Calculated properties

[PBEsol] trigonal CsZnBiF6 (P312), -0.5% biaxial strain in the (10-10) plane: lowest optical phonon at the zone centre (negative if imaginary) = -35.21 cm⁻¹, mean electronic relative permittivity = 2.336, long-wavelength refractive index (mean over directions) = 1.528
[r2SCAN+rVV10] trigonal ordered VS0.5SeTe0.5 (P3m1) (remark: doubtful: it includes the strain energy of another functional's geometry): formation energy = -0.81 eV per atom
[r2SCAN+D3(BJ)] rhombohedral RaGa2H6 (R3m): lattice constant a = 5.386 Å, lattice constant c = 18.10 Å, density = 4.069 g/cm³, mean distance to the nearest neighbour = 1.763 Å
[r2SCAN+SOC] B5N2P2As (R3m): formation energy = -0.20 eV per atom
[AM05] SrNi2As2 (P-3m1): density of states within about 0.2 eV of the Fermi level = 0.607 states/eV per atom
[PBEsol+DMFT] trigonal TiCrSe2 (P-31m): largest lasting moment of a d shell in the paramagnet = 3.776 μB, largest instantaneous moment of a d shell = 3.963 μB
[MACE-MPA-0+D3(BJ) (machine-learned potential)] tetragonal Cu2ScGaSe4 (I-42m): elastic constant C11 = 70.07 GPa, elastic constant C12 = 71.67 GPa, elastic constant C13 = 57.63 GPa, elastic constant C33 = 76.76 GPa, elastic constant C44 = 12.77 GPa
[r2SCAN+rVV10] magnetite (Fe3O4) (Fd-3m): volume = 10.7 Å³ per atom [lab value: volume = 10.56 Å³/atom (diffraction)]
[PBEsol] rhombohedral In2GaB6 (R-3m): bulk modulus = 129 GPa
[PBEsol] YZnAsO (R-3m): hole mass (harmonic mean over directions) = 0.286 m_e
[PBEsol] monoclinic CuMgBi (C2/m): density = 7.137 g/cm³, mean distance to the nearest neighbour = 2.608 Å, lattice constant a = 9.889 Å, lattice constant b = 4.263 Å, lattice constant c = 7.511 Å, β of the conventional cell = 119.3 °
[PBEsol] hexagonal HfNbCS (P-6m2) (remark: without LO-TO splitting): highest zone-center phonon frequency = 647 cm⁻¹
[Stillinger-Weber (force field)] orthorhombic ordered Cd0.5Zn0.5S (Pmn21): volume = 22.2 Å³ per atom
[PET-OMAD-S (machine-learned potential)] InGa2Al2P5 (I-4m2) (remark: without LO-TO splitting): highest zone-center phonon frequency = 446 cm⁻¹
[GW (G0W0 from r2SCAN)] tetragonal Cs5AgI4 (I4/mmm): calculated smallest direct gap = 3.772 eV
[PBEsol+DMFT] orthorhombic Sc2TiN3 (Immm): largest lasting moment of a d shell in the paramagnet = 0.073 μB, largest instantaneous moment of a d shell = 1.364 μB, mass enhancement of the quasiparticles = 1.101
[PBEsol] SrCaCl4 (P4/mmm), 1 + 1 superlattice (remark: doubtful): mean electron effective mass = 0.70 electron masses
[optPBE-vdW] tetragonal SrCu2S2 (I4/mmm): volume = 18.4 Å³ per atom
[HSE06] monoclinic CoFCl (P21/m) (remark: doubtful: it includes the strain energy of another functional's geometry): formation energy = -1.89 eV per atom
[HISS] tetragonal Y2NiZn (P4/mmm) (remark: doubtful): mean Fermi velocity = 6.205 10⁵ m/s
[PET-OMat-S (machine-learned potential)] tetragonal Hf2TiInC (P4/mmm): volume = 17.4 Å³ per atom
[PBEsol] Rb2K2BeP2 (R-3m) (remark: doubtful): static dielectric constant = 8.5
[PBEsol] trigonal BaLaCu2Ge2 (P-3m1): density of states within about 0.2 eV of the Fermi level = 0.583 states/eV per atom, shear modulus (Hill average) = 29.36 GPa, Young's modulus (Hill average) = 76.64 GPa, elastic constant C11 = 112.8 GPa, elastic constant C12 = 51.89 GPa, elastic constant C13 = 45.19 GPa
[PET-OMat-S (machine-learned potential)] TaWV2C4 (P2/m): lowest optical phonon at the zone centre (negative if imaginary) = -148.3 cm⁻¹